With SCAN+rVV10, we obtain for In2Au4SbP (No. 139) (remark: doubtful) a D(E) averaged from about 0.2 eV below to about 0.2 eV above EF of 0.421 states/eV per atom.
With DFT (r2SCAN), we obtain for Hf2Ti2In (No. 47) ((001) in-plane biaxial strain of -2%) a D(E) averaged from about 0.2 eV below to about 0.2 eV above EF of 1.179 states/eV per atom and a ⟨σ∥⟩ (tension positive) of -3.310 GPa.
Calculations on Mn2NiGe (No. 123) with DFT (r2SCAN) yield a D(E) averaged from about 0.2 eV below to about 0.2 eV above EF of 0.536 states/eV per atom, an average Fermi velocity of 4.937 10⁵ m/s, a spin polarization around the Fermi energy of -9.10 % and a largest local magnetic moment (spin contribution) of 3.708 Bohr magnetons.
Calculations on LaPdAl (P-6m2) with rSCAN yield a D(E) averaged from about 0.2 eV below to about 0.2 eV above EF of 0.766 states/eV per atom and an average Fermi velocity of 4.608 10⁵ m/s.
With DFT (r2SCAN), we obtain for L10 NiFe (No. 123) (strained +2.25% in shear between [001] and [110]) a D(E) averaged from about 0.2 eV below to about 0.2 eV above EF of 0.605 states/eV per atom, an average Fermi velocity of 5.200 10⁵ m/s, a spin polarization around the Fermi energy of -55.67 %, a largest local magnetic moment (spin contribution) of 2.954 Bohr magnetons, a strain energy of 1.959 meV atom⁻¹ and a shear component of the stress tensor of 2.567 GPa. In the lab, unstrained NiFe (alloy, Fm-3m) shows an ordered moment of 2.6 μB (for Fe, neutron diffuse scattering).
Calculations on NbAg2 (No. 71) with vdW-DF2 yield a D(E) averaged from about 0.2 eV below to about 0.2 eV above EF of 0.697 states/eV per atom.
Calculations on α-Ta with optB88-vdW yield a D(E) averaged from about 0.2 eV below to about 0.2 eV above EF of 1.384 states/eV per atom and an average Fermi velocity of 5.877 10⁵ m/s.
Calculations on CsRbOsCl4Br2 (No. 119) with DFT (PBEsol) yield a D(E) averaged from about 0.2 eV below to about 0.2 eV above EF of 0.638 states/eV per atom, a spin polarization around the Fermi energy of -99.74 %, a Hill shear modulus of 6.62 GPa, an E_VRH of 16.89 GPa, an elastic stiffness constant C11 of 23.31 GPa and an elastic stiffness constant C12 of 6.42 GPa.
Calculations on MoMnFeAl (F-43m) with vdW-DF-C09 yield a D(E) averaged from about 0.2 eV below to about 0.2 eV above EF of 0.416 states/eV per atom, an average Fermi velocity of 2.029 10⁵ m/s, a Hill shear modulus of 133.7 GPa, an E_VRH of 341.6 GPa, an elastic stiffness constant C11 of 420.6 GPa and an elastic stiffness constant C12 of 172.9 GPa.
With r²SCAN+SOC, we obtain for Hf3Ta3GeSi2 (No. 189) a D(E) averaged from about 0.2 eV below to about 0.2 eV above EF of 0.729 states/eV per atom.
Calculations on Pt2Pd3Si4 (No. 156) (at a pressure of 10 GPa) with r²SCAN+D3(BJ)-ATM+SOC yield a D(E) averaged from about 0.2 eV below to about 0.2 eV above EF of 0.337 states/eV per atom.
Calculations on CaLaNi2Si4 (No. 38) with DFT (PBEsol) yield a D(E) averaged from about 0.2 eV below to about 0.2 eV above EF of 0.418 states/eV per atom, a Hill shear modulus of 63.94 GPa, an E_VRH of 160.8 GPa, a νH of 0.257, a longitudinal sound velocity vl (polycrystalline) of 6.257 km s⁻¹ and a transverse acoustic velocity vT in polycrystalline form of 3.578 km s⁻¹.
Calculations on V7Co (Pm-3) with DFT (r2SCAN) yield a D(E) averaged from about 0.2 eV below to about 0.2 eV above EF of 1.116 states/eV per atom.
With DFT (r2SCAN), we obtain for Ti6NiAl (No. 200) ((001) in-plane biaxial strain of +1%) a D(E) averaged from about 0.2 eV below to about 0.2 eV above EF of 1.260 states/eV per atom, a strain energy of 1.973 meV atom⁻¹ and a ⟨σ∥⟩ (tension positive) of 2.052 GPa.
Calculations on Ti3Ni2Zn (No. 123) (strained +2.25% in shear between [001] and [110]) with mBEEF yield a D(E) averaged from about 0.2 eV below to about 0.2 eV above EF of 1.241 states/eV per atom.
Calculations on ZrRh6Al (P4/mmm) with mBEEF yield a D(E) averaged from about 0.2 eV below to about 0.2 eV above EF of 0.703 states/eV per atom.